With r2SCAN meta-GGA, we obtain for the (010) surface plane of K2Ta3Cl9 in No. 12 a surface energy γ of 0.12 J m-2.
Calculations on GaSe (gallium monoselenide) in No. 194 (temperature: 300) with Boltzmann equation in PET-MAD, on a structure that the potential relaxed and DFT didn't yield an off-diagonal fraction κ_OD/κ_L at room temperature (phonon Boltzmann transport, MLFF) of 0.00 %, a four-phonon scattering rate normalized to the total rate for heat-carrying phonons at room temperature (BTE with MLP force constants) of 9.0 %, a κ-weighted median phonon MFP (MLIP, BTE, 300 K) of 173.8 nm, a lattice thermal conductivity along the a axis at room temperature from the Boltzmann transport equation with a machine learning interatomic potential of 31.55 W/m-K, a MLIP-based phonon thermal conductivity in the b direction at room temperature from Boltzmann transport theory of 31.55 W/m-K and a lattice thermal conductivity along [001] at room temperature obtained by solving the BTE with MLIP force constants of 1.75 W/m-K. In experiments on GaSe (P-6m2), the thermal conductivity is 2 W/(m K) (single crystal, along c, 300 K, read from curves of Guseinov & Rasulov 1966). In experiments on GaSe (phase not stated), the thermal conductivity is 9 W/(m K) (in the basal plane).
Calculations on TiIr3Al2 in No. 123 with a learned potential, Reuss's bound at 300 K, on a structure that the potential relaxed and DFT didn't yield a Reuss-averaged bulk modulus B_R at room temperature (ML potential) of 237.3 GPa.
Calculations on Y2O2Te (yttrium oxytelluride) in No. 15 with HSE06 hybrid DFT yield a theoretical band-gap energy of 2.22 eV.
Calculations on the (130) surface plane of Ti3Bi in No. 63 with r2SCAN meta-GGA yield an E_vac − E_F of 3.63 eV.
With r2SCAN meta-GGA, we obtain for HfNi2B2 in I4/mmm a mean imaginary relative permittivity ε″ due to interband transitions in the 800–2500 nm range of 45.0, a volume-normalized absorption cross-section of a small spherical particle in water, averaged over λ = 700–1350 nm of 3.9 μm² per μm³ and a volume-normalized absorption cross-section of a small spherical particle in water, averaged over λ = 400–700 nm of 20.7 μm² per μm³.
With Monte Carlo on r²SCAN's valleys, we obtain for wurtzite gallium mononitride (bands: r2scan, direction: fastest, kelvin: 300, field: 300, length: 50) a peak electron drift velocity of 3.35 10⁷ cm/s, an electric field to reach 90% of the maximum electron drift velocity of 130 kV/cm, an electron peak-velocity field of 180 kV/cm, a drop in electron drift velocity from its peak to its value at twice the peak field of 36 %, an electron drift velocity at 300 kV/cm of 2.47 10⁷ cm/s and an average electron energy at 300 kV/cm of 1.555 eV.
Calculations on Mn7F16 in No. 12 with HSE06 hybrid DFT (remark: with a line 93% as strong at 394 cm⁻¹) yield a wavenumber of the most intense infrared band calculated with HSE06 of 558 cm-1.
Calculations on SrB6 (strontium boride) in No. 221 with r2SCAN meta-GGA yield an incompressibility of 153 GPa.
Calculations on SrPd3Bi2 in No. 12 with r²SCAN+rVV10 yield an average volume per atom of 22.4 Å³ per atom.
With r2SCAN meta-GGA, we obtain for FeB2 (iron diboride) in No. 62 a density of 6.07 g/cm³, a decomposition energy ΔE_d (compound minus competing phases) of 40 meV/atom and a cohesion energy of 5.80 eV atom⁻¹.
Calculations on Rh4ZnSi2 in P4/mmm with r2SCAN meta-GGA yield a net spin moment of 0.00 Bohr magnetons per atom.
Calculations on ordered Sr0.5Ca0.5P in No. 189 with strained cells' levels (r²SCAN, without spin-orbit coupling) yield a deformation potential constant E_1 for electrons of 3.6 eV.
With derived from displacements and Berry phases for the dielectric response (r²SCAN+U), we obtain for Ca2FeAlO5 (C4AF) in No. 46 a mean polar phonon frequency of 199 cm-1.
Calculations on LaRhBi2 in No. 129 with r²SCAN+rVV10 yield an E_f of -0.73 eV atom⁻¹.
With r²SCAN+rVV10, we obtain for Mg4ZnO5 in C2/m an E_f of -2.74 eV atom⁻¹.
Calculations on the (150) surface plane of RuBe4 in No. 63 with r2SCAN meta-GGA yield an E_vac − E_F of 5.04 eV.
With r2SCAN meta-GGA, we obtain for BiCd2O2(AsO4) in Cmc21 an E_f of -1.40 eV atom⁻¹.
Calculations on the (100) surface plane of Sn5Se7 in No. 12 with r2SCAN meta-GGA yield a surface energy γ of 0.14 J m-2.
Calculations on ordered Sn0.5Si0.5O2 in No. 152 with r2SCAN meta-GGA yield a density of 4.03 g/cm³, a decomposition energy ΔE_d (compound minus competing phases) of 214 meV/atom and a cohesion energy of 5.45 eV atom⁻¹.
With HSE06 hybrid DFT, we obtain for CuHg2AlS4 in No. 82 an average volume per atom of 22.0 Å³ per atom.
Calculations on orthorhombic perovskite sodium metatantalate in No. 62 with G0W0 from r²SCAN, with spin-orbit coupling where it matters, at 300 K yield an electron DOS effective mass (G0W0) of 0.61 mₑ.
Calculations on Ga7Te10 in No. 155 with r²SCAN+rVV10 yield a G of 18 GPa and an E of 43 GPa.
With BSE on r²SCAN, we obtain for Bi2WO6 (bismuth tungsten oxide) in No. 41 a linear dichroism in O K-edge XAS of 1.23 Mb and a redshift of the first oxygen K-edge peak from the conduction band onset by the Bethe-Salpeter equation of 0.4 eV.
Calculations on Sr3Al2O6 (tristrontium aluminate) in No. 15 (temperature: 300) with derived from AMSET without the carriers' screening of phonons (r²SCAN's bands fitted to HSE06's, with spin-orbit coupling), and from the phonons' Boltzmann equation (r²SCAN) yield a dimensionless figure of merit at 900 K, optimised over electron concentration, with the phonon thermal conductivity scaled from 300 K of 0.1437.
With r²SCAN+rVV10, we obtain for the (021) surface plane of PbGa2Te4 in No. 66 a surface energy γ of 0.34 J m-2.
Calculations on Zr8C4N3 in P4332 with r²SCAN+rVV10 yield a G of 153 GPa and an E of 373 GPa.
With HSE06 hybrid DFT, we obtain for VOF2 (vanadium(IV) oxyfluoride) in No. 9 (remark: without scattering by spins) a lattice thermal conductivity κ_a at room temperature (Boltzmann transport, HSE06 hybrid functional) of 6.52 W/m-K, a HSE06 phonon thermal conductivity in the b direction at room temperature from Boltzmann transport theory of 5.05 W/m-K, a lattice part of the thermal conductivity parallel to c at room temperature (Boltzmann transport theory, HSE06 hybrid DFT) of 6.83 W/m-K, an orientation-averaged phonon thermal conductivity at room temperature excluding phonon-isotope scattering (BTE with the HSE06 hybrid functional) of 6.38 W/m-K and a lattice thermal conductivity along the most conductive direction at room temperature from the Boltzmann transport equation with HSE06 of 7.70 W/m-K.
With r2SCAN meta-GGA, we obtain for MgTiMoSe4 in Cm (remark: the magnetic order is undecided) a net spin moment of 0.04 Bohr magnetons per atom.
Calculations on the (107) surface of Hf2Pd in I4/mmm with r2SCAN meta-GGA yield a surface energy γ of 1.94 J m-2.
With an independent-particle absorption spectrum (r²SCAN+rVV10, shifted to G0W0's gap), we obtain for cubic antiperovskite Mg3SbN (remark: by direct transitions alone, 0.11 eV above the indirect gap) an absorption onset (α = 1 μm⁻¹) of 1.87 eV.
With Meep, on r²SCAN+rVV10, we obtain for Sc5SbTe4 in I4/m (gap: HSE06, wavelength: 277, period: 76, width: 23, height: 114) a wire grid polarizer contrast ratio at 277 nm of 22.9 dB and a wire grid polarizer transmission (277 nm) of 65 %.